## GaIn2P3 (Imm2, orthorhombic)
GGA-PBEsol results
longest P–neighbour distance in the first coordination sphere: 2.545 angstrom

## wurtzite InN (P63mc)
MS2 results
ΔHf: 0.05 eV atom⁻¹
measured: formation enthalpy -4.8 kcal/mol, or -0.104 eV/atom (298 K)

## PdZnO2 (Pmna, orthorhombic)
MACE-MPA-0 (machine-learned potential) results
atomic volume: 12.6 Å³/atom

## Al2CuCo (P4/mmm, tetragonal), +1.5% axial strain in the [001] direction
GGA-PBE results
atomic volume: 12.5 Å³/atom

## BiNaTe2 (I4_1/amd, tetragonal), +6.75% [110]/[001] shear strain
HSE06 results
remark: doubtful: the cells may differ in a second way, such as a distortion that only some of them made, so their differences needn't come from the stated change
theoretical band gap: 0.95 eV

## ZrPt3Se8 (P2/m), -0.8% biaxial strain in the (001) plane
r²SCAN results
electronic density of states near the Fermi level (within about 0.4 eV): 0.191 states/eV per atom

## Al2PtTi (Fm-3m, cubic), lattice fixed to that of TiNiAl2
GGA-PBE results
electronic density of states near the Fermi level (within about 0.2 eV): 0.610 states/eV per atom
Fermi velocity averaged over the Fermi surface: 3.013 10⁵ m/s
spin polarization near the Fermi level: 72.78 %
GH: 76.32 GPa
Young's modulus (Voigt–Reuss–Hill average): 201.9 GPa
elastic stiffness coefficient c11: 251.6 GPa

## MnB2VO6 (R-3, rhombohedral)
MACE-MPA-0 (machine-learned potential) results
incompressibility: 135 GPa

## L12 Pt3Fe (Pm-3m)
revPBE results
remark: not the ground state; doubtful: it includes the strain energy of another functional's geometry
ΔHf: -0.23 eV atom⁻¹
measured: formation enthalpy -82.6 kJ/mol (give or take 0.024)

## Fe2Co (Fmmm, orthorhombic)
PET-OMat-S (machine-learned potential) results
ΔHf: -0.01 eV atom⁻¹

## Zr3Si3N8 (C2, monoclinic)
r²SCAN results
atomic volume: 11.9 Å³/atom

## rhombohedral BiFeO3 (R3c), +1.5% biaxial strain in the (0001) plane
GGA-PBE results
largest atomic spin magnetic moment: 3.714 Bohr magnetons
ΔE vs. the undeformed cell: 4.480 meV atom⁻¹
average in-plane normal stress (+ tensile, − compressive): 3.943 GPa
measured: unstrained BiFeO3 (rhombohedrally distorted perovskite, R3c): ordered moment 4.11 μB (single crystal, for Fe)

## Ba2TiSnO6 (Fm-3m)
WC results
theoretical band gap: 2.65 eV

## Li2TaSbO6 (R-3)
r2SCANh results
theoretical minimum direct energy gap: 4.698 eV

## Mo2WTaP4 (Amm2, orthorhombic)
PET-OMat-S (machine-learned potential) results
lowest ω_opt(Γ) (< 0 if imaginary): 114.1 1/cm

## IrAsI, ultrathin sheet, ε_biax = +1.5% in plane
WC results
electronic density of states near the Fermi level (within about 0.2 eV): 0.815 states/eV per atom